{"formula": "Ba4SiGeO8", "sg": "Pmn21", "case": "at 8 GPa", "xc": "PBEsol", "lowest optical phonon at the zone centre (negative if imaginary) [cm⁻¹]": 62.14}
{"formula": "LuWO4", "sg": "No. 13", "case": "+2.4% biaxial strain in (010), no Poisson relaxation", "xc": "MACE-MPA-0 (machine-learned potential)", "remark": "without LO-TO splitting", "top optical phonon [cm⁻¹]": 689}
{"formula": "La2NiSb", "sg": "No. 38", "xc": "PBEsol+DMFT", "computed band gap [eV]": 0.00}
{"formula": "beta-TaNO", "sg": "No. 14", "case": "+1% biaxial strain parallel to (001)", "xc": "PBEsol", "lowest optical phonon at the zone centre (negative if imaginary) [cm⁻¹]": 125.9, "mean electronic relative permittivity": 8.865, "long-wavelength refractive index (mean over directions)": 2.977}
{"formula": "LaZnAs", "sg": "No. 156", "xc": "SevenNet-0 (machine-learned potential)", "elastic constant C44 [GPa]": 20.35, "Poisson's ratio (Hill average)": 0.403, "longitudinal speed of sound in a polycrystal [km/s]": 3.493, "transverse speed of sound in a polycrystal [km/s]": 1.410, "elastic Debye temperature [K]": 167.7}
{"formula": "CsI3 (cesium triiodide)", "sg": "No. 166", "observed": "CsI3 (Pnma): band gap 1.79 eV (single crystal)", "xc": "HSE06", "computed band gap [eV]": 2.67}
{"formula": "GaAlTeS", "sg": "No. 156", "case": "-2.4% biaxial strain parallel to (0001)", "xc": "PET-OMAD-S+D3(BJ) (machine-learned potential)", "energy relative to the unstrained cell [meV/atom]": 9.199, "mean in-plane stress, positive in tension [GPa]": -2.670}
{"formula": "AgInGeTe3S", "sg": "P1", "xc": "LC-ωPBE", "remark": "doubtful: it includes the strain energy of another functional's geometry", "energy of mixing from AgInGeS4 and AgInGeTe4 in the I-4 structure [meV/atom]": 20.01}
{"formula": "Nb2O5", "sg": "C2/m", "observed": "Nb2O5 (phase not stated): formation enthalpy -1901 kJ/mol (298 K)", "xc": "MACE-MPA-0 (machine-learned potential)", "remark": "doubtful: it relaxed to a cell whose proportions differ from the given one's by over 8%", "energy of formation [eV per atom]": -2.64}
{"formula": "ZrSi (zirconium monosilicide)", "sg": "No. 221", "observed": "ZrSi (Cmcm): volume 17.49 Å³/atom (diffraction)", "xc": "LDA", "volume [Å³ per atom]": 17.3}
{"formula": "K3TaSe3S", "sg": "No. 8", "xc": "PET-OMAD-S (machine-learned potential)", "lowest optical phonon at the zone centre (negative if imaginary) [cm⁻¹]": 41.85}
{"formula": "PdNi2Sn4", "sg": "No. 166", "case": "at 4 GPa", "xc": "HSE06", "computed band gap [eV]": 0.00}
{"formula": "CdAgCu", "sg": "No. 107", "xc": "PBEsol", "resistivity times mean free path, ρλ (mean over directions) [10⁻¹⁶ Ω m²]": 8.322, "resistivity times mean free path, ρλ (in the basal plane) [10⁻¹⁶ Ω m²]": 7.893, "resistivity times mean free path, ρλ (along c) [10⁻¹⁶ Ω m²]": 9.336, "Poisson's ratio (Hill average)": 0.388}
{"formula": "BaIn2Ga2", "sg": "No. 139", "case": "at 4 GPa", "xc": "HSEsol+SOC", "remark": "without LO-TO splitting", "top optical phonon [cm⁻¹]": 248}
{"formula": "LiMg2GaS4", "sg": "No. 121", "xc": "SG4", "remark": "doubtful: it includes the strain energy of another functional's geometry", "energy of formation [eV per atom]": -1.14}
{"formula": "PbOsF6", "sg": "No. 148", "xc": "MACE-MPA-0 (machine-learned potential)", "remark": "without LO-TO splitting", "top optical phonon [cm⁻¹]": 589}